DFT results

ScGaAlBP$_{4}$ (P1), m/n superlattice, m = 2, n = 2 / GGA-PBE / crystal density: 2.966 g/cm³ / average nearest-neighbour interatomic distance: 2.208 Å / length of lattice vector a: 6.093 Å / lattice parameter b: 6.914 Å / unit-cell parameter c: 7.346 Å / average nearest-neighbor distance around Ga (CN = 4): 2.408 Å
LaLuGeI$_{2}$, atomically thin sheet, bilayer, parallel stacking, I over Lu / PBE+D3(BJ) / length of lattice vector a: 4.274 Å / average nearest-neighbour interatomic distance: 3.025 Å / distance between the outermost atomic planes: 17.81 Å / distance between the centres of the two layers: 10.59 Å
half-Heusler MgCuSb (F$\bar{4}$3m) / rev-vdW-DF2 / N(E) within ~0.4 eV of E$_{F}$: 0.148 states/eV per atom
HfSTe, atomically thin sheet, bilayer, parallel stacking, Te over Hf / LDA / N(E) within ~0.2 eV of E$_{F}$: 0.234 states/eV per atom
Lu$_{2}$Au$_{2}$SnGe (P3m1), m/n superlattice, m = 1, n = 1 / PET-OMAD-S (machine-learned potential) / V/N: 20.8 Å3/atom
B$_{2}$CTe, atomically thin sheet, bilayer, parallel stacking, B over Te / rev-vdW-DF2 (remark: doubtful) / E$_{vac}$ − E$_{F}$: 3.33 eV
CoNiSi2Ge2 (R-3m), 2 + 2 superlattice / MACE-MPA-0 (machine-learned potential) / Hill shear modulus: 48.97 GPa / Hill-averaged Young's modulus: 132.1 GPa / single-crystal elastic constant C11: 220.6 GPa / single-crystal elastic constant C12: 111.0 GPa / single-crystal elastic constant C13: 111.5 GPa / single-crystal elastic constant C33: 203.6 GPa
Sc$_{2}$Ag$_{4}$MgAl (P4/mmm), m/n superlattice, m = 1, n = 1 / PET-OMAD-S (machine-learned potential) / Hill shear modulus: 30.37 GPa / Hill-averaged Young's modulus: 81.57 GPa / Poisson's ratio (Hill): 0.343 / polycrystalline longitudinal sound velocity: 4.361 km/s / isotropic aggregate V$_{S}$: 2.132 km/s / Debye temperature derived from elastic moduli: 273.1 K
ZnCdSeTe (P3m1), m/n superlattice, m = 1, n = 1 / GGA-PBEsol / E$_{f}$: -0.49 eV per atom
Sb2SSeTe, 2D form, two monolayers in the same orientation, tellurium above sulfur / PBEsol+D3(BJ) / calculated band gap: 0.18 eV
ordered WSe$_{1.75}$S$_{0.25}$ (Cm) / PBE+D3(BJ) / length of lattice vector a: 26.07 Å / lattice parameter b: 3.264 Å / unit-cell parameter c: 5.652 Å / crystal density: 9.336 g/cm³ / average nearest-neighbour interatomic distance: 2.503 Å / conventional unit cell angle β: 102.5 deg
BiSbTe$_{3}$, atomically thin sheet / HSE06@PBE / calculated band gap: 1.24 eV
CuCoNiGe$_{2}$ (Pm), m/n superlattice, m = 4, n = 4 / GGA-PBE / N(E) within ~0.4 eV of E$_{F}$: 0.578 states/eV per atom
PtNiGe$_{2}$ (Pmc2$_{1}$) / LDA / N(E) within ~0.4 eV of E$_{F}$: 0.281 states/eV per atom
Sr$_{2}$TiRuO$_{6}$ (P4/mmm) / TPSS (remark: doubtful: it includes the strain energy of another functional's geometry) / E$_{f}$: -2.52 eV per atom
ZrTiSe$_{2}$S$_{2}$ (P3m1), m/n superlattice, m = 4, n = 4 / PBE+D3(BJ) / V/N: 21.1 Å3/atom
MoSSe, sheet, two layers, turned 180°, Se over S / r²SCAN (remark: doubtful) / CBM depth below vacuum: 5.14 eV
EuSrAgAuAs$_{2}$ (P3m1), m/n superlattice, m = 1, n = 1 / rSCAN / magnetic moment: 1.16 μ_B/atom
SnBiSbS$_{4}$, atomically thin sheet, bilayer, 180° twist, S on top of S / rev-vdW-DF2 / length of lattice vector a: 3.992 Å / average nearest-neighbour interatomic distance: 2.783 Å / distance between the outermost atomic planes: 23.65 Å / distance between the centres of the two layers: 13.62 Å
ZnSnO$_{2}$ (P4mm), m/n superlattice, m = 1, n = 1 / PBE+D3(BJ) / crystal density: 5.351 g/cm³ / average nearest-neighbour interatomic distance: 2.076 Å / length of lattice vector a: 3.888 Å / unit-cell parameter c: 4.436 Å / average nearest-neighbor distance around Sn (CN = 4): 2.238 Å / average nearest-neighbor distance around Zn (CN = 4): 2.021 Å
TiSSe, sheet, two layers, parallel, S over Ti / PBE+D3(BJ) (remark: doubtful) / E$_{vac}$ − E$_{F}$: 5.41 eV
WTe$_{2}$, atomically thin sheet, bilayer, 180° twist, Te on top of W / HSE / calculated minimum vertical band gap: 1.579 eV
BiSbSe$_{3}$, atomically thin sheet / rev-vdW-DF2 / CBM depth below vacuum: 5.17 eV
WSeS (P$\bar{3}$m1), m/n superlattice, m = 2, n = 2 / PBE+D3(BJ) / directional harmonic mean hole mass ⟨1/m$_{h}$*⟩⁻¹: 0.750 m0
FeRuCo$_{3}$Ni$_{3}$ (P$\bar{4}$m2), m/n superlattice, m = 1, n = 1 / GGA-PBEsol / magnetic moment: 1.30 μ_B/atom
SrCaNCl (R3m) / PBE+D3(BJ) (remark: doubtful: it includes the strain energy of another functional's geometry) / E$_{f}$: -1.86 eV per atom
HgZnSSe (P3m1) / PET-OMAD-S (machine-learned potential) / E$_{f}$: -0.44 eV per atom
GeBi$_{2}$Te$_{4}$, atomically thin sheet, parallel-stacked bilayer, Te on top of Te / rev-vdW-DF2 / ionization potential: 5.27 eV
Al2B2N2AsP (P-6m2), 2 + 2 superlattice / PBE+D3(BJ) / E$_{f}$: -0.29 eV per atom
WMoSe2S2 (P-6m2), 2 + 2 superlattice / PBE+D3(BJ) / bulk modulus K: 60 GPa
rutile TiO2 (P42/mnm) / LDA / V/N: 10.1 Å3/atom; vs observed: volume 10.41 Å³/atom (diffraction)
HfZr3C2N2 (Pmm2), 2 + 2 superlattice / GGA-PBEsol / V/N: 12.2 Å3/atom